DFT results

[PET-OMAD-S (machine-learned potential)] Rb6Te2Se (No. 71): volume = 47.1 Å³/atom
[PBE] yttrium nickel carbide YNiC2 (No. 38): volume = 12.2 Å³/atom
[PBEsol] c-boron nitride, 12 GPa: lattice constant a = 3.572 Å, density = 3.616 g/cm³, mean distance to the nearest neighbour = 1.547 Å, shortest distance from B to its first shell of neighbours = 1.547 Å, longest distance from B to its first shell of neighbours = 1.547 Å, change in volume = -2.909 %; vs experiment: BN (cubic (cBN), F-43m) at ambient pressure: density 3.43 g/cm³ (293 K); BN (zinc blende, F-43m): a = 3.615 Å (high-pressure form)
[PBEsol] WMoC2 (Imm2): electron-phonon coupling constant λ = 0.164, electrons' mean free path at 300 K = 23.48 nm
[PET-OMAD-S (machine-learned potential)] HfSTe (No. 216) (remark: without LO-TO splitting): highest zone-center phonon frequency = 303 cm-1
[r2SCAN] LaPt5 (P6/mmm): volume = 18.7 Å³/atom; vs experiment: volume 18.42 Å³/atom (diffraction)
[PBEsol] CsLi3F4 (Pm-3m) (remark: doubtful): hole mass (harmonic mean over directions) = 0.885 m_e
[PBEsol] WTi3 intermetallic (No. 123): density = 8.396 g/cm³, mean distance to the nearest neighbour = 2.724 Å, lattice constant a = 3.162 Å, lattice constant c = 6.479 Å, mean distance from the Ti site to its 8 nearest neighbours = 2.789 Å
[HSE06+D3(BJ)] B1 rubidium chloride: calculated smallest direct gap = 6.383 eV; vs experiment: band gap 8.3 eV
[PBEsol] A15 V3Au: volume = 13.9 Å³/atom; vs experiment: V3Au (Pm-3m): volume 15.57 Å³/atom (diffraction)
[GW (G0W0 from PBE)] half-Heusler HfPtGe (F-43m), +2% biaxial strain in the (110) plane: calculated smallest direct gap = 1.252 eV
[PBEsol] AgAl intermetallic (No. 166) (remark: doubtful): mean Fermi velocity = 8.608 10⁵ m/s